First-principles data

At the DFT (PBEsol) level, 3C-SiC (No. 216) (under biaxial strain of +3% in the (111) plane) shows a calculated direct band gap of 4.151 eV. Experiment gives unstrained SiC (3C, F-43m) a smallest direct gap of 6.0 eV (298 K).
According to hybrid DFT (HSE06), InScZnO4 (No. 160) (-3% uniaxial deformation along [1-100]) has a calculated direct band gap of 3.437 eV.
At the TPSS level, LaTiTaO6 (No. 33) (under biaxial strain of -2.25% in the (001) plane) shows a calculated direct band gap of 3.311 eV.
According to HSE06@PBE, CaCO3 (No. 62) (+1.6% biaxial (001) strain at constant perpendicular cell length) has a calculated direct band gap of 7.044 eV.
At the HSEsol level, Ti5SiN8 (No. 82) shows a calculated direct band gap of 2.242 eV.
At the DFT (PBE) level, ScBiAl2O6 (No. 146) (under biaxial strain of +1% in the (0001) plane) shows a calculated direct band gap of 3.009 eV.
At the r2SCAN0 level, rutile TiO2 shows a calculated direct band gap of 4.382 eV. When TiO2 (P42/mnm) is measured, the smallest direct gap is 3.2 eV (rutile).
At the HSEsol level, Ba2ZrTiO6 (No. 123) (+2% uniaxial deformation along [110]) shows a calculated direct band gap of 3.158 eV.
At the GLLB-SC level, InGa2AlP4 (P-4m2) (+3% uniaxial strain along [001]) shows a calculated direct band gap of 2.345 eV.
At the HSE06@PBE level, BN (No. 42) (+1.5% biaxial (010) strain at constant perpendicular cell length) shows a calculated direct band gap of 5.829 eV. In experiments on BN (hexagonal (layered), P63/mmc), the smallest direct gap is 6.42 eV (film, 300 K, photocurrent excitation spectroscopy).
At the GW (G0W0@LDA) level, rutile GeO2 (P42/mnm) shows a calculated direct band gap of 3.722 eV. In experiments on it, the band gap is 4.68 eV (rutile).
According to hybrid DFT (HSE06), InGa2As3 (No. 119) has a calculated direct band gap of 0.902 eV.
At the hybrid DFT (HSE06) level, InAlPSb (No. 156) shows a calculated direct band gap of 0.789 eV.
At the hybrid DFT (HSE06) level, a sheet of WS2 shows a calculated direct band gap of 2.474 eV.
At the DFT (PBE) level, Cu2InAlO4 (No. 164) (P = 4.5 GPa) shows a calculated direct band gap of 1.296 eV.
According to AM05, Pb2SeTe (No. 166) has a calculated direct band gap of 0.370 eV. In the lab, PbSe0.5Te0.5 (alloy, Fm-3m) shows a band gap of 0.3 eV (300 K, optical gap).
According to r2SCAN+rVV10, ZnSiN2 (No. 160) (+3% biaxial (10-10) strain at constant perpendicular cell length) has a calculated direct band gap of 0.821 eV.
At the DFT-LDA level, K2Li8TaNbO10 (No. 1) (under biaxial strain of -0.8% in the (010) plane) shows a calculated direct band gap of 4.175 eV.
At the DFT (PBEsol) level, Al2PAs (No. 156) shows a calculated direct band gap of 1.871 eV.
According to DFT (r2SCAN), K3LaCl6 (Fm-3m) has a calculated direct band gap of 5.226 eV.
According to PBE0@PBE, GeSi5N8 (No. 82) (P = 4 GPa) has a calculated direct band gap of 6.222 eV.
According to HSE06@PBE, GeSn2N4 (No. 6) has a calculated direct band gap of 1.686 eV.
At the hybrid DFT (HSE06) level, SrZnOTe (No. 63) shows a calculated direct band gap of 1.327 eV.
According to PBE0@PBE, MgTaNbO6 (No. 113) (under biaxial strain of -2.4% in the (001) plane) has a calculated direct band gap of 5.280 eV.